Simulation summary

trigonal NiAs₂O₆ (P3̄1m) was studied in HSE06, where its computed E_gap equals 4.14 eV. Within r²SCAN, cubic SrCaSn₂O₆ (Fm3̄m) (pressure: 2.5 GPa) is found to have an atomic volume of 13.1 Å^3/atom. Within PET-MAD-S 1.6 (machine-learned potential), monoclinic InGa₃Al₂Sb₆ (Cm) (-1.6% axial strain in the [010] direction) is found to have an atomic volume of 29.9 Å^3/atom. Within PBE+D3(BJ), orthorhombic PbHg₂ZnTe₄ (Aem2) (remark: doubtful: it includes the strain energy of another functional's geometry) is found to have an energy relative to the Pmm2 ordering of 17.19 meV/atom. Within WC, rock-salt GeC (Fm-3m) is found to have an atomic volume of 10.3 Å^3/atom. tetragonal GaCu₂ (I4/mmm) was studied in PBE, where its atomic volume equals 13.1 Å^3/atom. WTi3Si4 (Pmm2) (-1.5% uniaxial strain along [001]) was studied in r²SCAN, where its energy difference ΔE with respect to the unstrained lattice equals 1.403 meV/atom and its uniaxial stress σ (positive in tension) equals -1.861 GPa. Within LDA, orthorhombic Mn₂SeTe (C222) (remark: doubtful: it includes the strain energy of another functional's geometry) is found to have a formation energy from the elements of -0.12 eV/atom. Pt6AgZn (P4/mmm) (-1% uniaxial strain along [100]) was studied in PBEsol, where its atomic volume equals 14.9 Å^3/atom. A two-dimensional crystal of WTe₂ (under an in-plane biaxial strain of +0.8%) was studied in PBE, where its energy difference ΔE with respect to the unstrained lattice equals 1.308 meV/atom and its average in-plane stress (tensile positive) equals 0.812 N/m. Within MACE-MPA-0 (machine-learned potential), orthorhombic W₃GeSi₅ (Imm2) (shear strain of +2.25% between the [100] and [001] directions) is found to have an energy difference ΔE with respect to the unstrained lattice of 3.774 meV/atom and a shear stress of 3.900 GPa. tetragonal PbHfO₂S (P4/mmm) (pressure: 6 GPa) was studied in r²SCAN, where its computed Eg^dir equals 1.736 eV. Within PET-OMat-S (machine-learned potential), FeB-type TiSi (Pnma) (+2% axial strain in the [001] direction) is found to have a lowest optical-branch frequency at the BZ center (negative for an imaginary mode) of 157.7 1/cm. D022 MoAl₃ was studied in PBEsol, where its elastic stiffness constant C44 equals 96.89 GPa. Within r²SCAN, tetragonal RbAgO (I4/mmm) is found to have a mass density of 4.748 g/cm^3, a ⟨dNN⟩ of 2.310 Å, an a of 10.05 Å, a lattice parameter c of 5.801 Å and a mean bond length between the Rb site and its 4 nearest neighbours of 2.869 Å. In experiments on RbAgO (I4/mmm), a = 10.025, c = 5.67 Å (diffraction). Within GFN1-xTB (tight binding), trigonal WMoSSe₃ (P3m1) (remark: doubtful: it relaxed to a cell whose proportions differ from the given one's by over 8%) is found to have an atomic volume of 18.7 Å^3/atom. Within rigid-ion Morse (force field), α-quartz GeO₂ (P3₁21) is found to have a bulk modulus K of 9 GPa. Experiment gives it a bulk modulus of 39.1 GPa (α-quartz). tetragonal ZrO₂ (P4₂/nmc) (biaxial ε∥ = +1.5%, (110) plane) was studied in PET-OMat-S (machine-learned potential), where its energy difference ΔE with respect to the unstrained lattice equals 5.562 meV/atom and its average of the two in-plane principal stresses (tension taken as positive) equals 4.888 GPa. LiNbO3 (Amm2) was studied in r²SCAN, where its atomic volume equals 12.8 Å^3/atom. Experimentally, LiNbO3 (R3c) has a volume of 10.62 Å³/atom (293 K, diffraction). rhombohedral Sc₂CO (R3̄m) was studied in PBEsol, where its atomic volume equals 11.7 Å^3/atom. monoclinic InGa₆AlN₈ (Cm) (-1.5% axial strain in the [100] direction) was studied in PBEsol, where its electron effective mass equals 0.17 m₀. Within PBE, tetragonal SrPbRu₂O₆ (I4̄2m) (biaxial ε∥ = +0.8%, (100) plane) is found to have a total magnetic moment per atom of 0.36 Bohr magnetons per atom. wurtzite AlAs (+1.5% axial strain in the [11̄00] direction) was studied in WC, where its computed E_gap equals 1.51 eV. Measurements on unstrained AlAs (F-43m) find a band gap of 2.17 eV (298 K). orthorhombic SnGeTe₂ (Pmn2₁) (pressure: 1 GPa) was studied in rev-vdW-DF2, where its density of states at the Fermi level equals 0.055 states/eV per atom.